PBE predicts that trigonal ordered Ge0.4Si0.6C (P3m1) has a volume of 11.3 Å³/atom.
LDA gives Sb2Te3 (Pnma) (+1% biaxial strain in the (100) plane) a volume of 32.2 Å³/atom. When unstrained Sb2Te3 (R-3m) is measured, the volume is 31.97 Å³/atom (302 K, diffraction).
PBEsol gives trigonal silver thallium selenide AgTlSe2 (P3m1) a volume of 28.5 Å³/atom. In the lab, AgTlSe2 (P-31m) shows a volume of 28.01 Å³/atom (diffraction).
PET-OMAD-S (machine-learned potential) predicts that rock-salt ZrN has a volume of 11.8 Å³/atom. Experimentally, it has a volume of 11.99 Å³/atom (diffraction).
r2SCAN predicts that orthorhombic ordered Hf0.25Zr0.25Ti0.5O2 (C222) (+3% uniaxial strain along [010]) has a volume of 12.9 Å³/atom.
PBE predicts that NaZnAs (P4/nmm) (+1.5% biaxial strain in the (001) plane) has a volume of 21.3 Å³/atom.
PBEsol gives ZrTaTi2Si4 (Cmmm) a volume of 15.4 Å³/atom.
PBEsol predicts that Ta5SiC6 (P31m) has a volume of 12.4 Å³/atom.
PBEsol predicts that orthorhombic tin silicide SnSi11 (C222) (-1.6% biaxial strain in the (001) plane) has a volume of 15.7 Å³/atom.
PBEsol gives B2 ScAl (Pm-3m) a volume of 18.7 Å³/atom.
SevenNet-l3i5+D3(BJ) (machine-learned potential) gives rhombohedral ordered InSe0.5S0.5 (R3m) a volume of 28.1 Å³/atom.
PBEsol predicts that monoclinic RuNi2Cu2 intermetallic (C2/m) (-1.5% biaxial strain in the (100) plane) has a volume of 11.3 Å³/atom.